DFT results

Q: What does r²SCAN give for Sc6Co3InGa2 in Cmmm (remark: doubtful)?
A: The bulk modulus is 89 GPa.

Task: estimate the r²SCAN result for InAuCu2Sn8 in I4/mmm.
Answer: lattice constant a 6.568 Å, lattice constant c 13.90 Å, density 7.688 g/cm³ and mean distance to the nearest neighbour 2.844 Å

Q: What does rev-vdW-DF2 give for GeNb2GaSb2 in P-4m2?
A: The formation energy is -0.27 eV per atom.

Q: What does r2SCAN+SOC give for CaZrIr2 in P4/mmm (biaxial ε∥ = -3%, (001) plane)?
A: The density of states within about 0.2 eV of the Fermi level is 0.340 states/eV per atom, the energy relative to the unstrained cell is 27.27 meV/atom and the mean in-plane stress, positive in tension is -7.324 GPa.

Task: estimate the N12 result for Pb5SnTe6 in C2/m (biaxial ε∥ = +1.5%, (100) plane).
Answer: calculated smallest direct gap 0.469 eV

Task: estimate the PET-MAD-S 1.6 (machine-learned potential) result for PtAlGe in F-43m.
Answer: volume 17.3 Å³ per atom

Task: estimate the GGA-PBEsol result for Ga2SbSe in C2/m.
Answer: density of states within about 0.4 eV of the Fermi level 0.377 states/eV per atom

Task: estimate the rev-vdW-DF2 result for NbSi2 (niobium disilicide) in Cmcm.
Answer: volume 15.2 Å³ per atom
In experiments on NbSi2 (P6222), the volume is 14.60 Å³/atom (diffraction).

Task: estimate the r²SCAN result for β-niobium hemicarbide.
Answer: density of states within about 0.2 eV of the Fermi level 0.421 states/eV per atom

Task: estimate the r2SCAN+rVV10 result for Ta4CuNi2 in Cmmm.
Answer: density of states within about 0.2 eV of the Fermi level 0.892 states/eV per atom

Task: estimate the r²SCAN result for VMnGa in I4mm (in the unit cell of VMnAl) (remark: without LO-TO splitting).
Answer: highest zone-center phonon 355 cm⁻¹

Q: What does LDA give for LaAuO in P4/nmm?
A: The elastic constant C44 is 12.10 GPa, the Poisson's ratio (Hill average) is 0.375, the longitudinal speed of sound in a polycrystal is 3.519 km/s, the transverse speed of sound in a polycrystal is 1.573 km/s, the elastic Debye temperature is 196.9 K and the hole mass (harmonic mean over directions) is 0.495 m_e.